{"formula": "tetragonal FeAlGe (iron aluminum germanide)", "sg": "No. 131", "xc": "PBEsol", "energy of formation [eV/atom]": -0.2}
{"formula": "Hf3TiIn2Al2", "sg": "I4mm", "xc": "PET-OMAD-S (machine-learned potential)", "energy of formation [eV/atom]": -0.3}
{"formula": "Ca2H3F", "sg": "Pmc21", "xc": "HSE06", "energy of formation [eV/atom]": -1.4}
{"formula": "trigonal Na₂ThF₆ (sodium thorium fluoride)", "sg": "No. 150", "xc": "PET-MAD-S 1.6+D3(BJ) (machine-learned potential)", "energy of formation [eV/atom]": -3.9}
{"formula": "trigonal Ti-Mo-Al-Ni compound Ti₂MoAl₈Ni", "sg": "No. 156", "xc": "PET-OMat-S (machine-learned potential)", "energy of formation [eV/atom]": -0.3}
{"formula": "monoclinic MgWO₄ (magnesium tungsten oxide)", "sg": "No. 15", "xc": "OFR2", "remark": "doubtful: it includes the strain energy of another functional's geometry", "energy of formation [eV/atom]": -2.4, "experiment": "MgWO4 (P2/c): formation enthalpy = -1517 kJ/mol (298 K, Kubaschewski's thermochemical tables)"}
{"formula": "orthorhombic Au₆Ag₅Ge (gold silver germanide)", "sg": "No. 71", "xc": "PET-OMat-S (machine-learned potential)", "energy of formation [eV/atom]": 0.0}
{"formula": "monoclinic CaOBr", "sg": "No. 12", "xc": "mBEEF", "remark": "doubtful: it includes the strain energy of another functional's geometry", "energy of formation [eV/atom]": -2.3}
{"formula": "tetragonal CuAuAl₂Se₄ (copper gold aluminum selenide)", "sg": "No. 82", "xc": "HSE06", "energy of formation [eV/atom]": -0.7}
{"formula": "rhombohedral Hf₂InN (hafnium indium nitride)", "sg": "No. 160", "xc": "HSE06", "remark": "doubtful: it includes the strain energy of another functional's geometry", "energy of formation [eV/atom]": -1.1}
{"formula": "monoclinic InAl₄P₂As₃", "sg": "No. 8", "xc": "HSE06", "energy of formation [eV/atom]": -0.6}
{"formula": "monoclinic Mg₃ZnW₄O₁₆ (magnesium zinc tungsten oxide)", "sg": "No. 5", "xc": "PBEsol", "energy of formation [eV/atom]": -2.4}
{"formula": "monoclinic RaPtBr₃Cl₃", "sg": "No. 8", "xc": "PET-MAD-S 1.6 (machine-learned potential)", "energy of formation [eV/atom]": -1.4}
{"formula": "monoclinic WSeTe", "sg": "No. 12", "xc": "r²SCAN+rVV10", "energy of formation [eV/atom]": -0.3}
{"formula": "Cu2CoBr4", "sg": "I-42m", "xc": "PBEsol", "energy of formation [eV/atom]": -0.4}
{"formula": "NbRuCu4", "sg": "F-43m", "xc": "PET-OMAD-S (machine-learned potential)", "energy of formation [eV/atom]": 0.0}